beta-PbO2 (P42/mnm): theory against experiment

Highest zone-center phonon (calculated without LO-TO splitting): calculated: vdW-DF3-opt2 603.3 cm⁻¹; PET-MAD-S 1.6+D3(BJ) (machine-learned potential) 649.5 cm⁻¹; SevenNet-l3i5 (machine-learned potential) 559.9 cm⁻¹; WC 589.1 cm⁻¹; r²SCAN 638 cm⁻¹; GGA-PBEsol 614.8 cm⁻¹; SOGGA 620.5 cm⁻¹; vdW-DF3-opt1 609.4 cm⁻¹; GGA-PBE 578.6 cm⁻¹; PET-OMAD-S (machine-learned potential) 596.6 cm⁻¹; LDA 640.5 cm⁻¹; PW91 569.5 cm⁻¹; PET-OMat-S (machine-learned potential) 571 cm⁻¹; MACE-MPA-0 (machine-learned potential) 600.2 cm⁻¹ | experiment: 653 cm⁻¹ (Raman)
Thermal expansion at 300 K: calculated: r²SCAN 4.3 10⁻⁶/K | experiment: 7.9 10⁻⁶/K (298 to 366 K)